Crystal, Space group, Case, Method, Remark, Result, expt.
TaTi3C2N2, P4/mmm, -, HSE, -, density of electronic states g(E) within roughly 0.2 eV on either side of the Fermi level 0.284 states/eV per atom, -
Fe7Ga, I4/mmm, -1.5% biaxial strain in the (110) plane, r²SCAN+rVV10, -, density of electronic states g(E) within roughly 0.2 eV on either side of the Fermi level 0.470 states/eV per atom; degree of spin polarisation around EF -34.31 %; maximum atom-resolved spin moment 2.689 Bohr magnetons; strain-induced change in total energy 1.900 meV/atom; ⟨σ∥⟩ (tension positive) -2.155 GPa, -
Pt3CoFe2, P2/m, -, r²SCAN+rVV10, -, density of electronic states g(E) within roughly 0.2 eV on either side of the Fermi level 0.598 states/eV per atom; degree of spin polarisation around EF -56.78 %; maximum atom-resolved spin moment 3.324 Bohr magnetons, -
Al2RuW, I4/mmm, -, GGA-PBEsol, -, density of electronic states g(E) within roughly 0.2 eV on either side of the Fermi level 0.718 states/eV per atom; average band velocity magnitude at EF 5.220 10⁵ m/s; GH 61.84 GPa; Young's modulus (Voigt–Reuss–Hill average) 168.7 GPa; elastic stiffness constant C11 267.2 GPa; elastic stiffness constant C12 214.4 GPa, -
BiBa2, I4/mmm, -, HSE, -, density of electronic states g(E) within roughly 0.2 eV on either side of the Fermi level 0.380 states/eV per atom, -
Heusler SnPd2Hf, -, (001) plane strained biaxially by -1.6%, HSE, -, density of electronic states g(E) within roughly 0.2 eV on either side of the Fermi level 0.297 states/eV per atom; average band velocity magnitude at EF 6.098 10⁵ m/s; strain-induced change in total energy -0.081 meV/atom; ⟨σ∥⟩ (tension positive) 0.071 GPa, -
NiCo4, Immm, -, r²SCAN, -, density of electronic states g(E) within roughly 0.2 eV on either side of the Fermi level 0.864 states/eV per atom; degree of spin polarisation around EF -68.11 %; maximum atom-resolved spin moment 1.966 Bohr magnetons, -
SnZn5Si, P4/mmm, -, DFT-LDA, -, density of electronic states g(E) within roughly 0.2 eV on either side of the Fermi level 0.294 states/eV per atom, -
CuWTi, P4/nmm, -, GGA-PBEsol, -, density of electronic states g(E) within roughly 0.2 eV on either side of the Fermi level 0.510 states/eV per atom; GH 92.12 GPa; Young's modulus (Voigt–Reuss–Hill average) 239.2 GPa; elastic stiffness constant C11 320.1 GPa; elastic stiffness constant C12 151.1 GPa; elastic stiffness constant C13 130.1 GPa, -
AgSr2Ba2, P4/mmm, -, rSCAN, -, density of electronic states g(E) within roughly 0.2 eV on either side of the Fermi level 0.955 states/eV per atom, -
SnGa2Ni2, P-3m1, "-4.5% (0001) biaxial strain, out-of-plane dimension fixed", r²SCAN-L, -, density of electronic states g(E) within roughly 0.2 eV on either side of the Fermi level 0.242 states/eV per atom; strain-induced change in total energy 58.92 meV/atom; ⟨σ∥⟩ (tension positive) -14.41 GPa, -
2H-NbS2, -, -, HSE06+D3(BJ), -, density of electronic states g(E) within roughly 0.2 eV on either side of the Fermi level 0.708 states/eV per atom, -
CuMnAs, P4/nmm, "-3% biaxial strain in the (001) plane, other dimensions held", MS-B86bl, not the ground state, density of electronic states g(E) within roughly 0.2 eV on either side of the Fermi level 0.525 states/eV per atom; degree of spin polarisation around EF -8.21 %; maximum atom-resolved spin moment 2.941 Bohr magnetons, "CuMnAs (tetragonal Cu2Sb type, P4/nmm): ordered moment = 3.6 μB (film, for Mn, 300 K, neutron diffraction)"
VSnGe2, Pmc2_1, same cell size and shape as SnSiGe2, HSE, -, density of electronic states g(E) within roughly 0.2 eV on either side of the Fermi level 0.437 states/eV per atom; degree of spin polarisation around EF -38.95 %; maximum atom-resolved spin moment 2.183 Bohr magnetons, -
SrMgHfPt2, I-4m2, -, optB86b-vdW, -, density of electronic states g(E) within roughly 0.2 eV on either side of the Fermi level 0.623 states/eV per atom, -
AlAuZr, P-6m2, -, HSE, -, density of electronic states g(E) within roughly 0.2 eV on either side of the Fermi level 0.421 states/eV per atom; average band velocity magnitude at EF 5.718 10⁵ m/s; GH 73.69 GPa; Young's modulus (Voigt–Reuss–Hill average) 187.2 GPa; elastic stiffness constant C11 260.5 GPa; elastic stiffness constant C12 97.28 GPa, -